PBEsol gives Hf3Ti3CoSeS (P-6) (+1.6% biaxial strain in the (0001) plane, other dimensions held) a calculated bandgap energy of 0.00 eV.
HSE06 predicts that As1 Ga1 In1 Sb1 (No. 47) (remark: doubtful: it includes the strain energy of another functional's geometry) has a formation energy from the elements of 0.22 eV atom⁻¹.
revTPSS predicts that Ac2HfN2S2 (I4/mmm) has a formation energy from the elements of -2.00 eV atom⁻¹.
r2SCAN gives Al2 Se1 Te1 Zr2 (No. 99) (ε_biax = +1% in the (110) plane) a strain perpendicular to the (110) plane of -1.562 %.
PBEsol gives vacancy-ordered double perovskite Rb2PtCl6 (Fm-3m) (+0.5% biaxial strain in the (001) plane) (remark: doubtful) a m_h* (harmonic average over directions) of 2.599 m₀.
r2SCAN predicts that Fe1 Ni1 Pd1 (No. 107) has a magnetization M of 1.37 μ_B/atom.
PBEsol gives Li4 Mg1 P2 (No. 136) a volume of 14.6 A^3/atom.
PBEsol predicts that Al2 Ba2 In1 S8 V1 (No. 111) has a wavenumber of the lowest-lying optical phonon at the Brillouin zone centre (negative if imaginary) of 38.98 cm⁻¹.
DD-r2SCANH predicts that CsUO3Br (P21/m) has a calculated bandgap energy of 5.00 eV.
HSE06 gives Nb1 O6 Sr2 V1 (No. 12) (nonmagnetic calculation) a density of states N(E) averaged over approximately E_F ± 0.4 eV of 0.301 states/eV per atom.
r2SCAN predicts that Ge4 Na2 O9 (No. 29) (remark: without LO-TO splitting) has a highest-frequency Γ mode without LO–TO splitting of 896 cm⁻¹.
r2SCAN predicts that O4 V1 Zr1 (No. 13) (alternating spin-up and spin-down (001) planes) has a magnetization M of 0.00 μ_B/atom.
When C4H8N2O4 (C2/m) at ambient pressure is measured, the volume is 9.35 Å³/atom (diffraction). rVV10 predicts that C4H8N2O4 (No. 12) (under an applied pressure of 6 GPa) has a volume of 7.8 A^3/atom.
N12 gives Co1 Sc1 Si2 Ta1 (No. 12) a volume of 14.4 A^3/atom.
HSE06 gives In1 Po2 Y1 (No. 166) a density of states N(E) averaged over approximately E_F ± 0.2 eV of 0.058 states/eV per atom.
r2SCAN+rVV10 gives C14H14N4S4 (P-1) (remark: doubtful: it includes the strain energy of another functional's geometry) a formation energy from the elements of 0.02 eV atom⁻¹.
r2SCAN gives F5 Fr1 K1 Mn1 (No. 47) (under +5.4% shear between [001] and [100]) (remark: doubtful) a m_h* (harmonic average over directions) of 2.645 m₀.
LAK predicts that Co1 Nb1 Ru3 Ta3 (No. 38) (under +4.5% shear between [100] and [001]) (remark: doubtful: the average over energy may be far from the value at the Fermi level itself, and can even change the other way) has a density of states N(E) averaged over approximately E_F ± 0.2 eV of 0.728 states/eV per atom.
r2SCAN predicts that NbTa5Mo6 (Immm) (+1.8% shear strain between [001] and [010]) has a density of states N(E) averaged over approximately E_F ± 0.4 eV of 0.724 states/eV per atom, an E_strained − E_unstrained of 0.964 meV/atom and a shear stress component of 1.037 GPa.
BEEF-vdW predicts that C7 Si9 (No. 160) (under an applied pressure of 1 GPa) has a volume of 11.4 A^3/atom.
PET-OMAD-S (machine-learned potential) gives In4 Sb1 Se3 (No. 139) a Hill shear modulus of 24.49 GPa, a Young's modulus (Voigt–Reuss–Hill average) of 64.20 GPa, a c11 of 104.0 GPa, a c12 of 29.95 GPa, a c13 of 32.19 GPa and a c33 of 113.4 GPa.
PBEsol predicts that Er2 O7 Zr2 (No. 12) has a maximum spin magnetic moment on a single atom of 2.867 μB.
HSE06 predicts that K1 O1 Tl1 (No. 12) (uniaxial strain ε = -0.8% along [100]) has a distance from O to its farthest first-shell neighbor of 2.761 Å.
HSEsol gives Al1 Cl6 Ni1 (No. 12) a magnetization M of 0.12 μ_B/atom.
r2SCAN+D3(BJ) gives KOsOCl4 (C2/m) (-0.8% uniaxial strain along [010]) (remark: doubtful: the k-mesh, or the interpolation on it, may be too coarse) a maximum spin magnetic moment on a single atom of 0.662 μB.
PET-OMAD-S (machine-learned potential) gives Ga2 Y1 Zn1 (No. 129) a volume of 19.3 A^3/atom.
LDA predicts that Cd1 Hg6 Pb1 Se8 (No. 6) (remark: doubtful: it includes the strain energy of another functional's geometry) has a formation energy from the elements of -0.22 eV atom⁻¹.
BEEF-vdW gives Ge6 Se5 Te1 (No. 12) (remark: doubtful: the gap is so narrow that the bands may be inverted) a CBM effective mass of 0.18 m₀.
OFR2 predicts that Fe7Co5PtNi (P4mm) has a magnetization M of 2.15 μ_B/atom.
AM05 gives NiAg3O6 (Cmmm) (on the lattice of NiCu3O6) a density of states N(E) averaged over approximately E_F ± 0.2 eV of 0.672 states/eV per atom.
HSE06 predicts that A-type lanthanum sesquioxide (under +1.8% shear between [11-20] and [1-100]) has an avg. NN distance r_NN of 2.424 Å, a min. La–1NN distance of 2.355 Å and a distance from La to its farthest first-shell neighbor of 2.748 Å.
r2SCAN+D3(BJ) gives As5 Bi1 S2 Te7 (No. 8) (remark: doubtful) a calculated smallest valence-to-conduction band gap at the same k-point of 0.580 eV.